DFT results

## Sc₂GeSe in #166, applied [0001]–[11̄00] shear of +2.25%
DFT-PBEsol results
density of states within about 0.2 eV of the Fermi level: 0.246 states/eV per atom
mean Fermi velocity: 5.109 10⁵ m/s
energy relative to the unstrained cell: 2.207 meV/atom
shear stress: 1.573 GPa

## ZnN2F2 in C2/m
HSE06+D3(BJ) results
volume: 14.2 Å³ per atom

## NiRu₂Hf₃ in #123, at the lattice parameters of Hf₃Ru₂Ir
HISS+SOC results
density of states within about 0.2 eV of the Fermi level: 0.439 states/eV per atom

## CuNiO2 in Pmmm
PBEsol+SOC results
density of states within about 0.4 eV of the Fermi level: 0.460 states/eV per atom
largest spin moment on one atom: 1.281 μB
largest orbital moment on one atom, in size: 0.123 μB

## Tl₂BaTe₄ in #125
DFT-r2SCAN results
density: 6.374 g/cm³
mean distance to the nearest neighbour: 2.998 Å
lattice constant a: 8.693 Å
lattice constant c: 7.285 Å
mean distance from the Tl site to its 4 nearest neighbours: 2.898 Å

## In₃Zn₃Ag₃Ti₂Zr in #35
DFT-PBEsol results
longitudinal speed of sound in a polycrystal: 4.430 km/s
transverse speed of sound in a polycrystal: 2.266 km/s
elastic Debye temperature: 291.8 K

## Zn₃RhCa₂ in #166
DFT-HSE06 results
calculated band gap: 0.00 eV

## cubic zirconium(IV) carbide, +1% [111] uniaxial strain
SG4 results
volume: 12.8 Å³ per atom
measured: unstrained ZrC (Fm-3m): volume 12.98 Å³/atom (298 K, diffraction)

## ScSb₂Se₂S₂Br in #12, +1% [010] uniaxial strain
optB88-vdW results
calculated smallest direct gap: 1.347 eV

## HfZrMo2Si2 in Cm
DFT-r2SCAN results
electron-phonon coupling constant λ: 0.246
electrons' mean free path at 300 K: 6.215 nm

## HfNi2P2 in I4/mmm
WC results
volume: 12.7 Å³ per atom

## ZnSc₂GeO₆ in #146
rigid-ion Morse (force field) results
lowest optical phonon at the zone centre (negative if imaginary): 141.4 cm⁻¹

## Al₆GaBN₈ in #216, at a pressure of 1.5 GPa
DFT-r2SCAN results
lowest optical phonon at the zone centre (negative if imaginary): 203.6 cm⁻¹
mean lattice thermal conductivity at 300 K: 32.34 W/(m K)
mean lattice thermal conductivity at 300 K with a single isotope of each element: 32.99 W/(m K)

## WPbO₃ in #221
DFT-r2SCAN results
lattice constant a: 4.001 Å
density: 11.38 g/cm³
mean distance to the nearest neighbour: 2.166 Å

## Ga₂Al₃CoNb₃ in #189
DFT-PBEsol results
net magnetic moment: 0.10 μB per atom

## Pt₂ZrSSe₅ in #156, +2.25% [0001] uniaxial strain
r2SCAN+D3(BJ) results
remark: without LO-TO splitting
highest zone-center phonon frequency: 317 cm⁻¹

## VCrB2 in Amm2, at 5 GPa
DFT-HSE06 results
calculated band gap: 0.00 eV

## Ge₅C₃ in #8, +1% equibiaxial strain in (001)
PET-OMat-S (machine-learned potential) results
lowest optical phonon at the zone centre (negative if imaginary): 81.11 cm⁻¹

## TiRhAs in F-43m
MS2 results
calculated band gap: 1.09 eV

## LiYAl4 in P-3m1
DFT-HSE06 results
density of states within about 0.4 eV of the Fermi level: 0.345 states/eV per atom

## In₃NPAs in #44
DFT-r2SCAN results
remark: without LO-TO splitting
highest zone-center phonon frequency: 409 cm⁻¹

## AlGaIn₂Sb₄ in #6
evGW0@r2SCAN results
calculated smallest direct gap: 0.562 eV

## GaBiSeO₆ in #149
HLE17 results
calculated band gap: 2.12 eV

## LHO in #227, at the lattice parameters of Lu₂Hf₂O₇
r2SCAN+D3(BJ) results
static dielectric constant: 17.3
measured: La2Hf2O7 (pyrochlore, Fd-3m): static permittivity 22 (298 K, approximate, 25 nm epitaxial film on Si(001), high frequency, C-V accumulation capacitance)